How well do first-principles methods describe tetragonal Cu2S?

Lattice constant c
- calculated, DFT-r2SCAN: 10.6 Å
- calculated, DFT-PBEsol: 10.37 Å
- expt.: 11.287 Å (diffraction)